compound & symmetry & case & theory & result & experiment \\
\hline
1T-platinum disulfide & - & (10-10) in-plane biaxial strain of +3% & r²SCAN+D3(BJ) & softest optical mode frequency at q = 0 (negative if unstable) 294.6 cm^-1 & - \\
trigonal Hf$_{6}$N$_{2}$O & P-31m & 2.5 GPa & DFT (PBEsol) & atomic volume 14.8 Å^3/atom & - \\
Nb3Au2 & I4/mmm & +3% uniaxial strain along [100] & BLYP & atomic volume 18.9 Å^3/atom & unstrained Nb3Au2 (I4/mmm): volume = 17.34 Å³/atom (diffraction) \\
rhombohedral Al$_{5}$N$_{2}$As$_{3}$ & R3m & with the lattice vectors of Ga$_{5}$N$_{2}$As$_{3}$ & hybrid DFT (HSE06) & mean density of states in a window of roughly ±0.2 eV centred on E$_{F}$ 0.038 states/eV per atom & - \\